Computed values

tetragonal TaWCo6 [No. 123], ε_biax = +1.6% in the (001) plane; CHGNet 0.3.0 (machine-learned potential); cell volume per atom: 12 Å³ per atom
tetragonal ordered W0.5Mo0.5O3 [No. 99], at 4.5 GPa; PBE; cell volume per atom: 14 Å³ per atom
orthorhombic Ti2N2O [No. 36]; SevenNet-0 (machine-learned potential); cell volume per atom: 16 Å³ per atom
orthorhombic W2TeO9 [No. 65]; PBE0@PBE; calculated lowest direct band-gap energy E_dir: 3.677 eV
monoclinic ZnSnAl4O8 [No. 12], ε_biax = -0.75% in the (001) plane; PET-OMAD-S (machine-learned potential); cell volume per atom: 10 Å³ per atom
hexagonal TaMo2N3 [No. 187], +2% strain applied along the [0001] axis; PBEsol (remark: doubtful); strain energy: 8.793 meV atom⁻¹
rhombohedral ZrSn3S8 [No. 166], +0.8% strain applied along the [0001] axis; r²SCAN+D3(BJ)-ATM; strain energy: 0.383 meV atom⁻¹; tension-positive uniaxial stress: 0.654 GPa
4H-silicon carbide [No. 186], applied [11-20]–[1-100] shear of +3.6%; PBEsol; average distance from each atom to its closest neighbor: 1.875 Å; shortest C–neighbor distance in the first coordination shell: 1.874 Å; largest C–ligand distance in the first coordination shell: 1.899 Å
In4AlSb5 [Imm2], at 0.5 GPa; mBJ; calculated band gap: 0.8 eV
AgBP2S6, sheet, -0.75% biaxial strain in its plane; PBEsol; electron affinity (EA): 4.5 eV
monoclinic Sc2GaAlO6 [No. 8], -2% strain applied along the [010] axis; r2SCAN; cell volume per atom: 11 Å³ per atom
tetragonal LaBi2O4Cl [No. 123]; PBEsol+D3(BJ); electron band mass: 0.25 mₑ
cubic lanthanum manganite, at 9 GPa; PBE; a: 3.840 Å; D_calc: 7.090 g/cm³; average distance from each atom to its closest neighbor: 2.079 Å; shortest O–neighbor distance in the first coordination shell: 1.920 Å; largest O–ligand distance in the first coordination shell: 1.920 Å; ΔV/V: -4.698 % [experiment: LaMnO3 (Pnma) at ambient pressure: density = 6600 kg/m³ (298 K, from lattice constants)]
tetragonal IrCuAl2 [No. 123]; PBEsol; elastic Debye temperature θD: 409.5 K
trigonal RuCo2Ni [No. 156]; PBE (remark: doubtful: it includes the strain energy of another functional's geometry); formation enthalpy: 0.1 eV per atom
cubic Li2AuSn [No. 216]; PBE+D3(BJ); cell volume per atom: 16 Å³ per atom [experiment: volume = 16.68 Å³/atom (diffraction)]
trigonal Sn3SiGe5C9 [No. 157], ε_biax = -1% in the (0001) plane; SevenNet-0 (machine-learned potential); strain energy: 3.007 meV atom⁻¹; average in-plane stress (tensile positive): -3.621 GPa
A15 V3Ge [Pm-3n]; r2SCAN; D_calc: 7.032 g/cm³; average distance from each atom to its closest neighbor: 2.440 Å; a: 4.740 Å; average Ge-site bond length (12 nearest neighbors): 2.650 Å [experiment: a = 4.769 Å (beta-W type (A15), X-ray diffraction)]
Ga3AlN4 [Pm], -1.5% biaxial strain in the (001) plane; GFN1-xTB (tight binding); strain energy: 3.642 meV atom⁻¹; average in-plane stress (tensile positive): -3.104 GPa
rhombohedral InBNP [No. 160]; PBE+D3(BJ); formation enthalpy: -0.2 eV per atom
cubic K2TaNbO6 [No. 225]; HSE06@PBE; calculated band gap: 3.6 eV [experiment: KTa0.5Nb0.5O3 (alloy): band gap = 3.6 eV]
orthorhombic SrCaPI [No. 25]; PBEsol; formation enthalpy: -1.2 eV per atom
trigonal CoNi2Si6 [No. 164], ε_biax = -0.75% in the (0001) plane; PBE; ε⊥ (normal to the (0001) plane): 0.428 %
Mn6IrGe4 [R-3m]; PBE; a: 5.158 Å; unit cell dimension c: 19.60 Å